As measured, PbBi2S4 (Pnma) has a volume of 25.19 Å³/atom (diffraction). galenobismutite (PbBi2S4) was studied in r2SCAN+D4, where its volume equals 25.3 Å³/atom.
Measurements on YNiSb (F-43m) find a = 6.312 Å (diffraction). Within r2SCAN0, half-Heusler YNiSb is found to have a lattice constant a of 6.303 Å.
Within optB88-vdW, Pd is found to have a magnetic moment of 0.18 μB/atom.
triclinic La4Cu6MnS10 [P-1] (single point on the r2SCAN geometry) was studied in HSE, where its theoretical band gap equals 2.49 eV.
Within rVV10, A15 Nb3Sn [Pm-3n] is found to have a magnetic moment of 0.00 μB/atom.
When PbF2 (Fm-3m) is measured, the volume is 17.46 Å³/atom (diffraction). Within BLYP, cubic PbF2 [Fm-3m] is found to have a volume of 18.6 Å³/atom.
Within r²SCAN, Hf2Au [I4/mmm] is found to have a formation energy of -0.46 eV/atom.
orthorhombic CeSi [Pnma] was studied in r²SCAN, where its formation energy equals -0.74 eV/atom.
Measurements on CsOs2O6 (Fd-3m) find a = 10.149 Å (β-pyrochlore). Within PBE+D3, cubic CsOs2O6 [Fd-3m] is found to have a lattice constant a of 10.200 Å.
C15 HfV2 [Fd-3m] was studied in revPBE+D3, where its spin moment of V equals 0.00 μB.
Within vdW-DF2, GaMo4S8 [F-43m] is found to have a spin moment of Mo of 0.18 μB.
In the lab, AuCl3 (P21/c) shows a = 6.57, b = 11.04, c = 6.44 Å (X-ray cell quoted from Acta Cryst. 11, on the paper's own axes). monoclinic AuCl3 [P21/c] was studied in optB86b-vdW, where its lattice constant a equals 6.454 Å, its lattice constant b equals 11.011 Å, its lattice constant c equals 6.410 Å and its cell angle β equals 113.53 degrees.
Within HSE, C40 VSi2 [P6422] is found to have a spin moment of V of 0.42 μB.
monoclinic TiS3 [P21/m] was studied in rev-vdW-DF2, where its formation energy equals -1.09 eV/atom.
Experimentally, MgSiP2 (I-42d) has a band gap of 2.2 eV. chalcopyrite MgSiP2 (single point on the r2SCAN geometry) was studied in PBE0, where its theoretical least direct gap equals 2.67 eV.
When Ca5(PO4)3F (P63/m) is measured, the C33 is 185 GPa (fluorapatite, single crystal, 298 K, natural Durango crystal, adiabatic, ultrasonic pulse superposition), the C44 is 42.8 GPa (by ultrasound, on a single crystal) and the C66 is 49.5 GPa (fluorapatite, single crystal, 298 K, natural crystal, ultrasonic pulse superposition). Ca5(PO4)3F [P63/m] was studied in RPBE, where its elastic constant C33 equals 142 GPa, its elastic constant C44 equals 33.3 GPa and its elastic constant C66 equals 40.0 GPa.
In experiments on TeO2 (P41212), the smallest direct gap is 3.79 eV (alpha-TeO2 (paratellurite), powder, diffuse reflectance spectroscopy). Within G₀W₀@HSE06, alpha-TeO2 [P41212] (single point on the r2SCAN geometry) is found to have a theoretical least direct gap of 5.04 eV.
K2CuNbS4 [Fddd] was studied in vdW-DF-cx, where its theoretical band gap equals 1.98 eV.
In experiments on CaBr2 (Pnnm), the formation enthalpy is -682.8 kJ/mol, or -2.359 eV/atom. orthorhombic CaBr2 was studied in GGA-PBE, where its formation energy equals -2.05 eV/atom.
Measurements on RbSc(SeO3)2 (P63mc) find an optical gap of 4.9 eV (298 K, UV-vis diffuse reflectance). Within LC-ωPBE, hexagonal RbSc(SeO3)2 [P63mc] (single point on the r2SCAN geometry) is found to have a theoretical band gap of 11.50 eV.
Experiment gives TiAl3 (I4/mmm) a = 3.844, c = 8.596 Å (D0_22). Within optB88-vdW, D022 TiAl3 [I4/mmm] is found to have a lattice constant a of 3.840 Å and a lattice constant c of 8.631 Å.
Within revPBE+D3, BaZnF4 [Cmc21] is found to have a static dielectric constant of 14.0.
Experimentally, Er3Al5O12 (Ia-3d) has a = 11.983 Å (295 K, diffraction). Er3Al5O12 garnet was studied in rVV10, where its lattice constant a equals 12.084 Å.
Within r²SCAN, Cr2AlC MAX phase is found to have a formation energy of -0.13 eV/atom.